First-principles data

Compound; Symmetry; System; Theory; Average volume per atom [Å3/atom]; experiment
fcc Ta; -; -; r²SCAN; 18.7; Ta (P-421m): volume 18.44 Å³/atom (295 K, diffraction)
KBe2BO3F2; R-3c; -; GGA-PBEsol; 11.9; volume 11.77 Å³/atom (298 K, diffraction)
PtSiCSn; R3m; -; DFT-LDA; 14.8; -
Ga3AlSb4; Pmm2; -; GGA-PBEsol; 28.7; -
Ge2Bi2Te5; Cm; -; PET-OMat-S (machine-learned potential); 34.2; -
LiFe2ZnAs2; P4mm; -1% uniaxial strain along [001]; GGA-PBEsol; 13.8; -
LiNbO3; C2/m; -; DFT-LDA; 11.4; LiNbO3 (R3c): volume 10.63 Å³/atom (293 K, diffraction)
In4Ga3As7; R3m; -3% (0001) biaxial strain; SevenNet-l3i5+D3(BJ) (machine-learned potential); 25.2; -
SrO; P63/mmc; -; GGA-PBEsol; 16.6; SrO (Fm-3m): volume 17.18 Å³/atom (diffraction)
NbWS4; Cm; -1.2% (100) biaxial strain; PBE+D3(BJ); 17.4; -
wurtzite InSb; P63mc; +2% (0001) biaxial strain; GGA-PBEsol; 35.5; unstrained InSb (F-43m): volume 33.85 Å³/atom (diffraction)
SnGe2SiO8; Pmmm; -; rigid-ion Morse (force field); 9.8; -
CsTlBr3; Pm-3m; -3% [110] uniaxial strain; GGA-PBE; 40.2; -
Sc3BTl; Pm-3m; -; DFT-LDA; 19.2; volume 18.47 Å³/atom (diffraction)
B2HfO5; P21/c; -; GGA-PBE; 8.7; -
CdMgS2; R3m; -; GGA-PBEsol; 23.7; -
HfMoN2; P-3m1; +1.5% (0001) biaxial strain; PET-OMat-S (machine-learned potential); 11.2; -
GaAlAsSb; R3m; -; GGA-PBE; 26.7; -
Ag2SnPbI6; P4/m; -; GGA-PBEsol; 40.5; -
GeSi13; Cm; -1.5% (001) biaxial strain; MACE-MPA-0 (machine-learned potential); 20.3; -
monoclinic NbTe2; C2/m; at 1.5 GPa; PBE+D3(BJ); 24.4; NbTe2 (C2/m) at ambient pressure: volume 26.20 Å³/atom (diffraction)
In3AlN4; Pc; +1% (001) biaxial strain; GFN1-xTB (tight binding); 16.2; -
AlLuTa2O8; P2; -; r²SCAN; 11.3; -
NaAs; F-43m; -; LAK; 35.2; -